Calculated properties

CaMg14Nb in P-6m2, -0.8% biaxial strain in the (0001) plane
functional: r2SCAN+D3(BJ)
V/N: 22.1 A^3/atom

Zr5AgSb3 in P63/mcm, #193
functional: DFT (PBE)
length of lattice vector a: 8.727 Å
c-axis lattice parameter: 5.897 Å
ρ_calc: 7.935 g/cm³
mean nearest-neighbor separation: 2.915 Å

Mg6PAs3 in R-3m
functional: SevenNet-0 (machine-learned potential)
incompressibility: 56 GPa

InGaGe in P63/mmc, #194
functional: DFT (PBEsol)
enthalpy of formation: 0.14 eV atom⁻¹

ordered Ge0.25Si0.75O2 in P3m1, #156
functional: DFT (PBE)
length of lattice vector a: 5.362 Å
c-axis lattice parameter: 8.783 Å
ρ_calc: 2.163 g/cm³
mean nearest-neighbor separation: 1.623 Å

8H-zinc monosulfide, biaxially strained by -2% in the (0001) plane
functional: PBEsol+D3(BJ)
hole effective mass mh* harmonically averaged over directions: 0.427 m_e
experimental value: unstrained ZnS (phase not stated): hole mass = 0.59 m_e

Ge7Si in Amm2, +6.75% shear strain between [001] and [100]
functional: revPBE
lowest zone-center optical phonon frequency (negative if imaginary): 58.53 cm⁻¹

CdZnTe2 in P-4m2
functional: MACE-MPA-0 (machine-learned potential)
enthalpy of formation: -0.48 eV atom⁻¹

germanium(II) sulfide, nanosheet, using the GeSe cell parameters
functional: hybrid DFT (HSE06)
ionisation energy: 5.73 eV

ordered TaWSe2.5Te1.5 in P3m1, #156, biaxially strained by -0.75% in the (0001) plane
functional: DFT (r2SCAN)
remark: doubtful: the average over energy may be far from the value at the Fermi level itself, and can even change the other way
electronic density of states near the Fermi level (within about 0.4 eV): 0.429 states/eV per atom

TaW3N4 in Amm2, #38, biaxially strained by +1% in the (001) plane
functional: DFT (r2SCAN)
V/N: 10.5 A^3/atom

WSeTe in P-3m1, #164, biaxially strained by +1% in the (0001) plane
functional: HSE06@PBE
computed smallest valence-to-conduction band gap at the same k-point: 1.587 eV

Ag3Cu3Sn2 in Pm, #6
functional: PET-OMAD-S (machine-learned potential)
lowest zone-center optical phonon frequency (negative if imaginary): 62.26 cm⁻¹

CuZnS2 in P3m1, +3% biaxial strain in the (0001) plane, other dimensions held
functional: WC
electronic density of states near the Fermi level (within about 0.2 eV): 0.507 states/eV per atom
avg. Fermi velocity vF: 3.684 10⁵ m/s

Cd4SSe2Te in Pm, +2.25% biaxial strain in the (010) plane
functional: Stillinger-Weber (force field)
V/N: 29.2 A^3/atom

ordered Sn0.25Ge0.25Si0.5O2 in Pmmm, #47
functional: PBE0@PBE
computed electronic band gap: 4.41 eV

In2SbAsSeTe5 in Pm, #6, biaxially strained by +1% in the (001) plane
functional: PBE+D3(BJ)
V/N: 28.9 A^3/atom

hcp scandium in P63/mmc, #194, pressurized to 3 GPa
functional: DFT (PBEsol)
computed electronic band gap: 0.00 eV
experimental value: Sc (P63/mmc) at ambient pressure: band gap = 0 eV (a metal, no gap)

CoNiCu2 in Pmm2, #25
functional: PET-OMat-S (machine-learned potential)
enthalpy of formation: 0.10 eV atom⁻¹

Lu2FeIn3 in P63/mmc, #194
functional: DFT (PBE)
enthalpy of formation: -0.25 eV atom⁻¹

NaAg7O4 in R-3m, #166, using the CuAg7O4 cell parameters
functional: DFT (r2SCAN)
mean nearest-neighbor separation: 2.049 Å
average nearest-neighbor distance at the 2-coordinate Na site: 2.097 Å

1T-tantalum(IV) selenide, biaxially strained by -4.5% in the (0001) plane
functional: PBE+D3(BJ)
electronic density of states near the Fermi level (within about 0.2 eV): 0.448 states/eV per atom
avg. Fermi velocity vF: 6.589 10⁵ m/s
strain-induced change in total energy: 50.73 meV atom⁻¹
mean in-plane stress (negative in compression): -8.943 GPa

Co4Cu3Al7 in P3m1, #156, uniaxial strain ε = -1.6% along [11-20]
functional: DFT (PBE)
length of lattice vector a: 2.751 Å
c-axis lattice parameter: 28.35 Å
ρ_calc: 5.561 g/cm³
mean nearest-neighbor separation: 2.472 Å
distance from aluminum to the closest atom in its first coordination shell: 2.434 Å
longest center-to-vertex distance in the Al coordination polyhedron: 2.854 Å

HfSnS4 in P3m1, +2.25% shear strain between [1-100] and [11-20]
functional: r2SCAN+D3(BJ)
computed electronic band gap: 1.43 eV